Crystal & Space group & System & Functional & Remark & Result & observed \\
\hline
orthorhombic CaZr2TeO8 & #65 & - & MS-B86bl & - & V/N 13.2 Å^3/atom & - \\
orthorhombic ordered ScSb0.2P0.8 & #71 & - & OFR2 & - & density of states N(E) averaged over approximately EF ± 0.2 eV 0.146 states/eV per atom & - \\
rhombohedral LiSc2NbO6 & #146 & - & r2SCAN & - & incompressibility 114 GPa & - \\
rock-salt CaO & Fm-3m & - & HSE06 & - & calculated Eg 5.26 eV & band gap 7.0 eV (NaCl type, approximate value) \\
tetragonal Ti3InGa2 & #123 & - & vdW-DF3-opt1 & doubtful: it includes the strain energy of another functional's geometry & formation energy from the elements -0.40 eV/atom & - \\
fcc Ca & - & uniaxially strained by +3% along [111] & r2SCAN & - & V/N 44.1 Å^3/atom & unstrained Ca (Fm-3m): volume 43.93 Å³/atom (298 K, diffraction) \\
rhombohedral In3Ga3AlP7 & #160 & - & PBEsol & - & formation energy from the elements -0.32 eV/atom & - \\
tetragonal NiAu4Ag & #123 & - & LDA & - & density of states N(E) averaged over approximately EF ± 0.2 eV 0.418 states/eV per atom & - \\